Calculated properties

calcium zinc phosphide CaZn2P2 [#164]; PET-MAD-S 1.6+D3(BJ) (machine-learned potential); directionally averaged lattice thermal conductivity κL at 300 K 7.395 W/(m K); phonon thermal conductivity perpendicular to the c-axis at 300 K 8.103 W/(m K); κL along the c axis at 300 K 5.979 W/(m K); mean phonon thermal conductivity κph at 300 K, excluding phonon-isotope scattering 7.716 W/(m K) [experiment: thermal conductivity = 3.3 W/(m K) (295 K, experimental lattice thermal conductivity)]
AlSb (aluminum antimonide); PBEsol; directionally averaged lattice thermal conductivity κL at 300 K 39.30 W/(m K); mean phonon thermal conductivity κph at 300 K, excluding phonon-isotope scattering 40.19 W/(m K) [experiment: thermal conductivity = 60 W/(m K) (298 K, undoped)]
calcium cadmium arsenide CaCd2As2 [#164]; PET-MAD-S 1.6 (machine-learned potential); directionally averaged lattice thermal conductivity κL at 300 K 2.426 W/(m K); phonon thermal conductivity perpendicular to the c-axis at 300 K 2.545 W/(m K); κL along the c axis at 300 K 2.190 W/(m K); mean phonon thermal conductivity κph at 300 K, excluding phonon-isotope scattering 2.440 W/(m K)
LiF (lithium fluoride); PBEsol; directionally averaged lattice thermal conductivity κL at 300 K 14.33 W/(m K); mean phonon thermal conductivity κph at 300 K, excluding phonon-isotope scattering 14.42 W/(m K) [experiment: thermal conductivity = 14.2 W/(m K) (295 K, experimental value quoted from Sirdeshmukh's Alkali Halides handbook)]
marcasite FeS2 [Pnnm], at 5 GPa; PET-OMAD-S (machine-learned potential); directionally averaged lattice thermal conductivity κL at 300 K 76.92 W/(m K); mean phonon thermal conductivity κph at 300 K, excluding phonon-isotope scattering 82.61 W/(m K) [experiment: FeS2 (pyrite, Pa-3) at ambient pressure: thermal conductivity = 37.9 W/(m K) (273 K)]
Al2PSb [P3m1], -1.5% biaxial strain in the (0001) plane; PET-OMat-S (machine-learned potential); directionally averaged lattice thermal conductivity κL at 300 K 24.64 W/(m K); phonon thermal conductivity perpendicular to the c-axis at 300 K 27.91 W/(m K); κL along the c axis at 300 K 18.12 W/(m K); mean phonon thermal conductivity κph at 300 K, excluding phonon-isotope scattering 24.99 W/(m K)
cubic boron nitride; PET-OMat-S (machine-learned potential); directionally averaged lattice thermal conductivity κL at 300 K 760.5 W/(m K); mean phonon thermal conductivity κph at 300 K, excluding phonon-isotope scattering 1572 W/(m K) [experiment: thermal conductivity = 7.6 W/(cm K) (zincblende, 298 K)]
strontiofluorite (strontium fluoride); PBEsol (remark: doubtful); directionally averaged lattice thermal conductivity κL at 300 K 8.870 W/(m K); mean phonon thermal conductivity κph at 300 K, excluding phonon-isotope scattering 8.882 W/(m K) [experiment: thermal conductivity = 8.3 W/(m K) (cubic, single crystal, 300 K)]
ScB3N4 [#215]; PET-OMAD-S (machine-learned potential); directionally averaged lattice thermal conductivity κL at 300 K 11.97 W/(m K); mean phonon thermal conductivity κph at 300 K, excluding phonon-isotope scattering 12.01 W/(m K)
NaInO2 (sodium indate) [#166], -0.5% uniaxial strain along [0001]; PET-OMat-S (machine-learned potential); directionally averaged lattice thermal conductivity κL at 300 K 8.399 W/(m K); phonon thermal conductivity perpendicular to the c-axis at 300 K 10.69 W/(m K); κL along the c axis at 300 K 3.814 W/(m K); mean phonon thermal conductivity κph at 300 K, excluding phonon-isotope scattering 8.407 W/(m K)
rock-salt CaS [Fm-3m]; PBEsol; directionally averaged lattice thermal conductivity κL at 300 K 27.52 W/(m K); mean phonon thermal conductivity κph at 300 K, excluding phonon-isotope scattering 29.58 W/(m K)
rock salt strontium telluride [#225], at 2 GPa; PBEsol; directionally averaged lattice thermal conductivity κL at 300 K 12.56 W/(m K); mean phonon thermal conductivity κph at 300 K, excluding phonon-isotope scattering 12.96 W/(m K)